First-principles data

## ordered Ge1.5Si1.5N4 (Pm)
DFT (PBE) results
computed lowest direct bandgap: 3.144 eV

## rock-salt InN
DFT-LDA results
computed lowest direct bandgap: 1.161 eV
lab value: InN (P63mc): band gap = 0.7 eV (photoluminescence)